Task: estimate the GW (G₀W₀@r²SCAN) result for trigonal Li$_{6}$ZnV$_{3}$O$_{3}$H$_{6}$F$_{23}$ in P3, No. 143.
Answer: theoretical energy gap 7.29 eV

Q: What does r2SCAN give for rhombohedral Co$_{2}$RhSi in R-3m, No. 166?
A: The E$_{form}$ is -0.40 eV per atom.

Q: What does AMSET (on r²SCAN's bands) give for tetragonal Ga$_{4}$AlAs$_{5}$ in I-4m2, No. 119 (light: sun, lifetime: 1, gap: HSE06, bands: semilocal)?
A: The electron mobility in the cell is 4736.3 cm² V⁻¹ s⁻¹ and the hole mobility (μ$_{h}$) of the cell's absorber is 290.5 cm² V⁻¹ s⁻¹.

Task: estimate the r2SCAN result for Y2Co12P7 in P-6.
Answer: mean atomic volume 11.9 Å^3/atom

When AlPO4 (phase not stated) is measured, the optical gap is 8.1 eV.
Q: What does HSE06 give for high-cristobalite AlPO$_{4}$?
A: The theoretical energy gap is 7.13 eV.

Q: What does PBEsol give for trigonal LiMgSc$_{5}$V$_{2}$N$_{8}$ in P3m1, No. 156?
A: The bulk elastic modulus is 200 GPa.

Task: estimate the r²SCAN+rVV10 result for the (103) surface of CsCu2F6 in I41/amd.
Answer: surface energy σ 0.63 J/m^2

Q: What does r²SCAN+U give for rhombohedral Ga$_{3}$MoO$_{6}$ in R-3, No. 148?
A: The site magnetic moment (max.) is 1.67 μB, the μ$_{0M}$ is 0.00 T and the energy of the lowest non-ferromagnetic order relative to the ferromagnetic state is -422 meV per magnetic atom.

Task: estimate the HSE06 result for orthorhombic NaLaTc$_{2}$O$_{6}$ in Pmn2$_{1}$, No. 31.
Answer: theoretical energy gap 2.58 eV

Q: What does r2SCAN give for trigonal LiFeAlH$_{6}$ in P31c, No. 159?
A: The rigidity modulus is 33 GPa and the Young's modulus is 81 GPa.

Task: estimate the HSE06 result for orthorhombic LaTcO$_{2}$N in Pnma, No. 62.
Answer: magnetization M 0.00 Bohr magnetons per atom

Q: What does r2SCAN give for monoclinic Au$_{2}$RuO$_{6}$ in P2$_{1}$/m, No. 11?
A: The mean atomic volume is 16.4 Å^3/atom.

Q: What does r2SCAN give for trigonal PbSi$_{6}$ in P-3m1, No. 164?
A: The magnetization M is 0.00 Bohr magnetons per atom.

Task: estimate the r²SCAN+rVV10 result for Ca2PbSnPo3Te in Pmmm.
Answer: E$_{form}$ -0.97 eV per atom

Q: What does r2SCAN give for rhombohedral VCoB$_{4}$ in R3m, No. 160?
A: The mass per unit volume is 5.38 g/cm3, the E$_{hull}$ (compound itself excluded from the hull) is 143 meV per atom, the energy of cohesion is 6.05 eV per atom and the total density of states (TDOS) at E$_{F}$ is 0.38 per eV per atom.

As measured, NaSbTe2 (alloy, Fm-3m) has a band gap of 0.47 eV.
Task: estimate the r²SCAN+rVV10 result for rhombohedral NaSbTe$_{2}$ in R-3m, No. 166.
Answer: theoretical energy gap 0.98 eV

Measurements on CaCuO2 (P4/mmm) find a bulk modulus of 96 GPa.
Task: estimate the r²SCAN+U+rVV10 result for orthorhombic CaCuO$_{2}$ in Cmmm, No. 65.
Answer: bulk elastic modulus 132 GPa

Q: What does r²SCAN+rVV10 give for orthorhombic Y$_{3}$NTe$_{3}$ in Imm2, No. 44?
A: The bulk elastic modulus is 50 GPa.

Task: estimate the r2SCAN result for rhombohedral Al$_{6}$WO$_{12}$ in R-3, No. 148.
Answer: K 261 GPa, rigidity modulus 171 GPa and Young's modulus 421 GPa

Q: What does PBEsol+DMFT at 600 K with a fixed double counting give for orthorhombic MnCoB in Fmmm, No. 69 (double counting: fixed, bands: pbesol, kelvin: 600)?
A: The magnetic-ion share of the DMFT DOS at the gap edge where that share is smaller (0 if gapless or if a wide band sets the gap) is 0.00 %.

Task: estimate the r2SCAN result for tetragonal Ti$_{3}$Mn$_{4}$Ru$_{2}$Ge$_{3}$ in I4/mmm, No. 139.
Answer: bulk elastic modulus 132 GPa

Task: estimate the r²SCAN+rVV10 result for cubic Au$_{3}$SbSe$_{4}$ in Pm-3m, No. 221.
Answer: magnetization M 0.00 Bohr magnetons per atom

Task: estimate the r2SCAN result for SrCaSc2O5 in P21/m.
Answer: mean atomic volume 13.0 Å^3/atom

Q: What does r2SCAN give for monoclinic Fe$_{9}$Sn in C2/m, No. 12?
A: The site magnetic moment (max.) is 2.84 μB, the μ$_{0M}$ is 2.17 T, the abs(P(E$_{F}$)) is 47 % and the energy of the lowest non-ferromagnetic order relative to the ferromagnetic state is 60 meV per magnetic atom.